compound, space group, system, expt., functional, remark, highest zone-center phonon frequency [cm-1]
In2S2Se, "P-3m1, #164", -, -, PBE+D3(BJ), without LO-TO splitting, 291
rock-salt AgBr, Fm-3m, -0.5% biaxial strain in the (111) plane, "unstrained AgBr (Fm-3m): highest zone-centre phonon 85 cm⁻¹ (25 K, far-infrared reflection)", PET-MAD-S 1.6+D3(BJ) (machine-learned potential), without LO-TO splitting, 89
nickel silicide NiSi2, "Fm-3m, #225", (111)-plane biaxial strain: -1%, -, GFN1-xTB (tight binding), without LO-TO splitting, 200
Rb2ClI, R-3m, -, -, DFT (LDA), without LO-TO splitting, 124
Zr2Pb4C3Ge3, "P3m1, #156", -, -, PET-MAD-S 1.6 (machine-learned potential), doubtful: it relaxed to a cell whose proportions differ from the given one's by over 8%; without LO-TO splitting, 629
YIn2N3, P-3m1, -, -, r2SCAN+rVV10, without LO-TO splitting, 586
intermetallic TaNbMo2Ni12, "Pmm2, #25", -, -, MACE-MPA-0 (machine-learned potential), without LO-TO splitting, 242
Al5PAs2Sb2, Cm, -, -, MACE-MPA-0 (machine-learned potential), without LO-TO splitting, 388